Relaxed structures from a DFT study of interstitial Na in PbSe (Fm-3m)

They can include metastable forms and reference structures, such as a clean host or a free molecule. Learned potentials proposed many of the starting structures, and made any amorphous part.

A periodic cell (NaPb27Se27, charge +1), relaxed in r2SCAN+rVV10:
55
Lattice="9.2109 0 -9.2109 0 9.2109 -9.2109 9.2109 9.2109 0" pbc="T T T"
Pb 12.262 12.271 -18.402
Pb 15.359 15.374 -18.401
Se 9.197 9.217 -15.362
Pb 12.252 9.243 -15.383
Se 12.215 12.239 -15.418
Pb 9.231 12.27 -15.37
Se 15.395 15.421 -15.412
Pb 18.376 15.375 -15.383
Na 13.798 13.837 -13.836
Se 9.212 6.159 -12.278
Se 6.143 9.234 -12.279
Pb 9.202 9.217 -12.29
Se 12.259 9.205 -12.282
Pb 15.36 9.245 -12.274
Se 9.191 12.277 -12.283
Pb 18.382 12.272 -12.273
Pb 9.233 15.373 -12.274
Se 15.387 12.242 -12.246
Se 12.221 15.422 -12.24
Pb 6.331 6.327 -12.092
Pb 12.088 12.101 -12.09
Pb 15.359 12.274 -9.251
Pb 12.25 15.375 -9.259
Se 9.197 3.074 -9.224
Pb 9.19 6.146 -9.232
Se 6.145 6.159 -9.211
Se 12.258 6.163 -9.232
Se 3.06 9.218 -9.227
Pb 6.131 9.217 -9.22
Se 9.2 9.216 -9.222
Pb 12.273 9.226 -9.228
Se 15.341 9.22 -9.222
Se 6.139 12.277 -9.231
Pb 9.206 12.285 -9.218
Se 12.26 12.278 -9.216
Se 9.204 15.356 -9.218
Pb 12.066 6.341 -6.356
Pb 6.333 12.1 -6.334
Se 9.19 6.162 -6.165
Se 6.141 9.206 -6.163
Se 12.252 9.235 -6.171
Pb 15.352 9.2 -6.162
Se 9.207 12.278 -6.163
Pb 3.102 3.118 -6.11
Se 6.11 3.095 -6.141
Se 3.07 6.146 -6.142
Pb 6.081 6.121 -6.114
Pb 9.193 9.225 -6.149
Se 3.071 3.094 -3.102
Pb 6.1 3.109 -3.112
Pb 3.099 6.12 -3.131
Se 6.117 6.145 -3.094
Se 9.201 9.22 -3.082
Pb 12.261 9.199 -3.07
Pb 9.204 9.214 -0.008

A periodic cell (NaPb64Se64, charge +1), relaxed in r2SCAN+rVV10:
129
Lattice="-12.2813 0 12.2813 0 12.2813 12.2813 -12.2813 12.2813 0" pbc="T T T"
Pb -0.002 0.005 0.001
Pb -3.067 3.07 0.003
Pb -3.07 0.005 3.069
Pb -6.133 3.078 3.078
Se -3.071 3.072 3.07
Pb -0.003 3.071 3.067
Se -6.14 6.143 3.086
Pb -3.076 6.134 3.078
Pb -9.202 6.151 3.108
Pb -12.278 9.221 3.074
Se -9.211 9.213 3.086
Pb -6.148 9.205 3.109
Se -12.283 12.284 3.069
Pb -9.22 12.278 3.075
Pb -9.205 3.11 6.146
Se -6.141 3.088 6.139
Pb -3.078 3.078 6.134
Se -9.216 6.142 6.136
Pb -6.126 6.127 6.128
Se -3.088 6.144 6.139
Pb -12.243 6.151 6.15
Se -12.266 9.212 6.141
Pb -9.23 9.231 6.122
Se -6.14 9.214 6.139
Pb -3.111 9.205 6.147
Pb -6.148 12.245 6.148
Se -15.354 12.283 6.142
Pb -12.276 12.278 6.131
Se -9.212 12.27 6.139
Se -12.28 15.354 6.14
Pb -12.274 3.078 9.218
Se -9.212 3.088 9.211
Pb -6.147 3.108 9.204
Se -12.266 6.143 9.212
Pb -9.224 6.127 9.225
Se -6.137 6.141 9.215
Pb -3.106 6.15 9.203
Se -15.322 9.233 9.232
Pb -12.242 9.205 9.204
Se -9.213 9.214 9.212
Pb -6.123 9.229 9.229
Se -3.087 9.213 9.21
Pb -9.204 12.245 9.204
Se -18.402 12.312 9.231
Pb -15.316 12.32 9.213
Se -12.271 12.274 9.208
Se -6.141 12.271 9.211
Pb -3.076 12.278 9.22
Pb -12.316 15.317 9.211
Se -9.232 15.324 9.231
Se -15.362 15.364 9.21
Se -12.309 18.405 9.233
Pb -18.217 9.413 9.416
Pb -9.408 18.219 9.412
Pb -6.149 6.151 12.245
Pb -9.205 9.205 12.241
Se -12.281 3.072 12.281
Pb -9.218 3.078 12.274
Se -15.353 6.143 12.28
Pb -12.274 6.134 12.275
Se -9.213 6.144 12.263
Se -18.401 9.233 12.311
Pb -15.315 9.213 12.319
Se -12.272 9.211 12.271
Se -6.142 9.213 12.265
Pb -3.075 9.22 12.277
Se -21.491 12.283 12.279
Pb -18.42 12.321 12.317
Se -15.35 12.285 12.283
Pb -12.285 12.287 12.284
Se -9.209 12.274 12.269
Pb -6.132 12.278 12.276
Se -3.069 12.283 12.282
Pb -15.347 15.35 12.285
Pb -9.211 15.316 12.316
Se -18.423 15.364 12.271
Se -12.282 15.352 12.282
Se -6.141 15.355 12.28
Se -15.363 18.426 12.27
Pb -12.317 18.422 12.318
Se -9.233 18.405 12.309
Se -12.28 21.493 12.28
Pb -12.32 9.213 15.313
Se -9.232 9.233 15.32
Pb -15.349 12.287 15.348
Se -12.284 12.285 15.35
Pb -9.213 12.322 15.314
Pb -18.422 15.317 15.317
Pb -12.286 15.351 15.347
Se -18.4 18.405 15.325
Pb -15.315 18.422 15.316
Se -12.28 6.143 15.352
Se -15.362 9.211 15.361
Se -18.425 12.274 15.362
Se -6.142 12.283 15.353
Se -21.493 15.354 15.353
Se -15.351 15.352 15.351
Se -9.21 15.364 15.361
Pb -21.502 18.412 15.365
Se -12.271 18.427 15.362
Pb -18.411 21.505 15.366
Se -15.353 21.493 15.353
Pb -9.421 9.42 18.212
Pb -18.22 18.219 18.225
Se -12.313 9.233 18.401
Se -15.364 12.274 18.424
Pb -12.319 12.322 18.42
Se -9.233 12.314 18.4
Se -18.402 15.324 18.401
Pb -15.317 15.316 18.422
Pb -21.505 15.368 18.409
Se -12.272 15.364 18.423
Pb -24.549 18.412 18.412
Se -21.55 18.37 18.364
Se -15.324 18.405 18.4
Se -18.363 21.548 18.364
Pb -15.366 21.506 18.411
Pb -18.411 24.549 18.411
Na -19.964 19.968 19.95
Se -12.28 12.283 21.491
Pb -18.41 15.368 21.505
Se -15.353 15.354 21.492
Se -18.369 18.375 21.545
Pb -15.364 18.413 21.504
Pb -24.548 21.505 21.503
Pb -21.503 24.549 21.503
Se -21.551 21.548 21.551
Pb -21.503 21.506 24.548
Pb -18.41 18.413 24.55

A periodic cell (NaPb27Se27, charge +1), relaxed in HSE06:
55
Lattice="9.2109 0 -9.2109 0 9.2109 -9.2109 9.2109 9.2109 0" pbc="T T T"
Pb 12.259 12.275 -18.4
Pb 15.356 15.375 -18.398
Se 9.199 9.22 -15.367
Pb 12.255 9.243 -15.379
Se 12.202 12.225 -15.431
Pb 9.234 12.274 -15.374
Se 15.408 15.433 -15.428
Pb 18.375 15.375 -15.382
Na 13.798 13.837 -13.836
Se 9.218 6.162 -12.279
Se 6.145 9.235 -12.277
Pb 9.204 9.217 -12.287
Se 12.257 9.202 -12.282
Pb 15.359 9.243 -12.275
Se 9.186 12.277 -12.284
Pb 18.383 12.274 -12.272
Pb 9.236 15.375 -12.277
Se 15.398 12.229 -12.235
Se 12.205 15.433 -12.226
Pb 6.343 6.342 -12.081
Pb 12.069 12.091 -12.079
Pb 15.361 12.275 -9.25
Pb 12.251 15.375 -9.259
Se 9.198 3.073 -9.224
Se 6.143 6.163 -9.205
Pb 9.197 6.152 -9.225
Se 12.26 6.163 -9.243
Se 3.056 9.22 -9.224
Pb 6.135 9.218 -9.219
Se 9.199 9.221 -9.223
Pb 12.268 9.219 -9.225
Se 15.342 9.22 -9.222
Pb 18.412 9.217 -9.221
Se 6.139 12.276 -9.237
Pb 9.204 12.284 -9.219
Se 12.256 12.275 -9.21
Se 9.201 15.36 -9.221
Pb 12.052 6.349 -6.37
Pb 6.344 12.091 -6.354
Se 9.18 6.162 -6.163
Se 6.141 9.201 -6.166
Pb 9.197 9.219 -6.154
Se 12.253 9.237 -6.17
Pb 15.353 9.198 -6.162
Se 9.213 12.275 -6.167
Pb 3.113 3.119 -6.099
Se 6.106 3.1 -6.133
Se 3.08 6.136 -6.133
Pb 6.076 6.114 -6.103
Se 3.08 3.1 -3.106
Pb 6.089 3.115 -3.123
Pb 3.109 6.114 -3.136
Se 6.112 6.136 -3.099
Se 9.2 9.22 -3.08
Pb 12.26 9.198 -3.07

A periodic cell (NaPb27Se27, net moment 1 μB), relaxed in HSE06:
55
Lattice="9.2109 0 -9.2109 0 9.2109 -9.2109 9.2109 9.2109 0" pbc="T T T"
Pb 12.262 12.275 -18.405
Pb 15.364 15.373 -18.409
Se 9.193 9.227 -15.362
Pb 12.251 9.23 -15.385
Se 12.209 12.226 -15.424
Pb 9.228 12.276 -15.37
Se 15.401 15.42 -15.418
Pb 18.385 15.375 -15.38
Pb 15.345 18.395 -15.37
Na 13.798 13.848 -13.835
Se 9.227 6.163 -12.289
Se 6.146 9.244 -12.275
Pb 9.2 9.21 -12.288
Se 12.26 9.215 -12.283
Pb 15.36 9.228 -12.275
Se 9.194 12.27 -12.283
Pb 18.386 12.28 -12.274
Pb 9.225 15.373 -12.27
Pb 12.263 18.394 -12.288
Se 15.389 12.228 -12.243
Se 12.217 15.422 -12.232
Pb 6.353 6.346 -12.07
Pb 12.075 12.098 -12.081
Pb 12.253 15.375 -9.25
Se 9.197 3.077 -9.225
Se 6.134 6.163 -9.197
Pb 9.193 6.16 -9.229
Se 12.267 6.163 -9.247
Se 3.06 9.228 -9.23
Pb 6.133 9.21 -9.221
Se 9.2 9.232 -9.222
Pb 12.268 9.217 -9.226
Se 15.34 9.231 -9.219
Se 6.14 12.27 -9.228
Pb 9.206 12.291 -9.218
Se 12.254 12.27 -9.218
Pb 15.358 12.281 -9.248
Se 9.203 15.36 -9.219
Pb 12.047 6.353 -6.376
Pb 6.342 12.097 -6.346
Se 9.176 6.163 -6.155
Se 6.139 9.215 -6.163
Pb 9.195 9.216 -6.154
Se 12.249 9.246 -6.173
Se 9.206 12.269 -6.169
Pb 3.108 3.127 -6.104
Se 6.108 3.083 -6.137
Se 3.076 6.139 -6.136
Pb 6.087 6.113 -6.117
Se 3.076 3.082 -3.104
Pb 6.098 3.119 -3.115
Pb 3.095 6.112 -3.126
Se 6.113 6.135 -3.099
Se 9.204 9.23 -3.083
Pb 9.202 9.212 -0.01

A periodic cell (NaPb27Se27, charge +1), relaxed in DD-RSH-CAM:
55
Lattice="9.2109 0 -9.2109 0 9.2109 -9.2109 9.2109 9.2109 0" pbc="T T T"
Pb 12.261 12.276 -18.404
Pb 15.356 15.374 -18.402
Se 9.198 9.219 -15.366
Pb 12.256 9.24 -15.378
Se 12.207 12.23 -15.426
Pb 9.229 12.275 -15.373
Se 15.403 15.429 -15.422
Pb 18.379 15.374 -15.381
Na 13.798 13.837 -13.836
Se 9.22 6.16 -12.281
Se 6.144 9.238 -12.278
Pb 9.204 9.217 -12.288
Se 12.259 9.198 -12.283
Pb 15.358 9.239 -12.276
Se 9.183 12.278 -12.284
Pb 18.388 12.275 -12.274
Pb 9.232 15.373 -12.278
Se 15.393 12.234 -12.24
Se 12.211 15.43 -12.231
Pb 6.336 6.336 -12.087
Pb 12.076 12.097 -12.087
Pb 12.253 15.374 -9.255
Se 9.198 3.073 -9.224
Se 6.142 6.161 -9.202
Pb 9.197 6.151 -9.225
Se 12.261 6.162 -9.246
Se 3.056 9.22 -9.224
Pb 6.134 9.218 -9.219
Se 9.199 9.22 -9.223
Pb 12.269 9.219 -9.226
Se 15.342 9.22 -9.222
Pb 18.412 9.216 -9.221
Se 6.138 12.278 -9.239
Pb 9.204 12.284 -9.219
Se 12.258 12.277 -9.207
Pb 15.36 12.276 -9.246
Se 9.201 15.36 -9.221
Pb 12.058 6.342 -6.364
Pb 6.336 12.098 -6.346
Se 9.177 6.161 -6.161
Se 6.139 9.198 -6.164
Pb 9.197 9.219 -6.153
Se 12.254 9.239 -6.169
Pb 15.351 9.202 -6.16
Se 9.216 12.277 -6.165
Pb 3.108 3.117 -6.103
Se 6.108 3.098 -6.135
Se 3.077 6.139 -6.136
Pb 6.08 6.117 -6.107
Se 3.077 3.098 -3.103
Pb 6.093 3.113 -3.119
Pb 3.105 6.117 -3.132
Se 6.114 6.139 -3.096
Se 9.201 9.22 -3.081
Pb 12.262 9.202 -3.072

A periodic cell (NaPb27Se27, net moment 1 μB), relaxed in DD-RSH-CAM:
55
Lattice="9.2109 0 -9.2109 0 9.2109 -9.2109 9.2109 9.2109 0" pbc="T T T"
Pb 12.264 12.275 -18.408
Pb 15.363 15.372 -18.41
Se 9.193 9.226 -15.362
Pb 12.252 9.23 -15.383
Se 12.211 12.229 -15.421
Pb 9.225 12.276 -15.369
Se 15.398 15.419 -15.414
Pb 18.387 15.373 -15.379
Na 13.798 13.847 -13.835
Se 9.229 6.161 -12.289
Se 6.145 9.245 -12.276
Pb 9.201 9.212 -12.288
Se 12.262 9.21 -12.284
Pb 15.359 9.228 -12.276
Se 9.19 12.272 -12.283
Pb 18.388 12.28 -12.276
Pb 9.224 15.372 -12.271
Se 15.387 12.231 -12.245
Se 12.22 15.42 -12.235
Pb 6.347 6.34 -12.076
Pb 12.081 12.103 -12.088
Se 9.197 3.077 -9.224
Se 6.134 6.162 -9.194
Pb 9.194 6.159 -9.229
Se 12.268 6.162 -9.249
Se 3.06 9.226 -9.231
Pb 6.132 9.212 -9.22
Se 9.2 9.231 -9.222
Pb 12.268 9.219 -9.226
Se 15.34 9.229 -9.219
Se 6.139 12.272 -9.231
Pb 9.206 12.29 -9.218
Se 12.255 12.272 -9.214
Pb 15.356 12.281 -9.246
Se 9.203 15.361 -9.219
Pb 12.254 15.374 -9.249
Pb 12.053 6.347 -6.369
Pb 6.335 12.102 -6.34
Se 9.173 6.162 -6.155
Se 6.138 9.21 -6.161
Pb 9.195 9.218 -6.154
Se 12.249 9.248 -6.173
Pb 15.344 9.189 -6.158
Se 9.209 12.272 -6.168
Pb 3.106 3.124 -6.106
Se 6.11 3.083 -6.138
Se 3.074 6.141 -6.138
Pb 6.087 6.115 -6.117
Se 3.075 3.082 -3.102
Pb 6.099 3.116 -3.114
Pb 3.094 6.113 -3.125
Se 6.115 6.137 -3.097
Se 9.204 9.228 -3.082
Pb 12.264 9.188 -3.079
Pb 9.202 9.213 -0.01
